Calculated properties

[PET-OMat-S (machine-learned potential)] PtMn2 [Immm] (remark: not the ground state): formation enthalpy = -0.17 eV/atom
[PET-OMAD-S (machine-learned potential)] TiPt [R-3m, #166]: average volume per atom = 15.2 Å^3/atom [observed: TiPt (Pm-3m): volume = 16.26 Å³/atom (diffraction)]
[DFT-PBEsol] HgZnS2 [P3m1]: average volume per atom = 22.2 Å^3/atom
[DFT-PBEsol] Mg2TiGeO6 [R3, #146], at 20 gigapascals: computed band gap = 3.57 eV
[r2SCAN+D3(BJ)-ATM] Al5InN6 [P31m, #157], (0001) plane strained biaxially by +3%: lowest optical-branch frequency at the BZ center (negative for an imaginary mode) = 179.3 cm⁻¹
[SevenNet-l3i5 (machine-learned potential)] ZrOS [P213, #198] (remark: without LO-TO splitting): maximum zone-center phonon frequency (no LO-TO splitting) = 538 cm⁻¹
[DFT-PBEsol] Y4Bi2NbSbO14 [C2/m, #12] (remark: doubtful: it includes the strain energy of another functional's geometry): formation enthalpy = -2.64 eV/atom
[MACE-MPA-0 (machine-learned potential)] Ir2N [Fm-3m, #225]: formation enthalpy = 1.34 eV/atom
[vdW-DF-cx] In2NSb [P-4m2, #115]: formation enthalpy = 0.19 eV/atom
[DFT (LDA)] W3TaS4Se4 [P3m1, #156], (0001) plane strained biaxially by +0.8%: DOS near EF (about ±0.4 eV) = 0.188 states/eV per atom
[DFT-r2SCAN] Sn [Pm-3m]: a = 3.057 Å, mass density = 6.900 g cm⁻³, average nearest-neighbor distance = 3.057 Å [observed: Sn (β (white, body-centred tetragonal), I41/amd): density = 7.29 g/cm³]
[SevenNet-0 (machine-learned potential)] In5AlP6 [Cm, #8], +3% strain applied along the [001] axis: E_strained − E_unstrained = 4.558 meV per atom, longitudinal stress in uniaxial tension (+) or compression (−) = 1.941 GPa